DFT results

YTeI (space group Pmmn) / DD-r²SCANH / theoretical smallest direct gap: 2.691 eV
MgZnO<sub>2</sub> (space group Cmmm), biaxial ε<sub>∥</sub> = -0.75%, (001) plane / r²SCAN0 / theoretical smallest direct gap: 4.799 eV [observed: MgZnO2 (alloy, P63mc): band gap = 4.5 eV (film)]
Ga<sub>3</sub>AlBN<sub>5</sub> (space group R3m) / HISS / theoretical smallest direct gap: 4.671 eV
AlBP<sub>2</sub> (space group P3m1) / hybrid DFT (HSE06) / theoretical smallest direct gap: 1.697 eV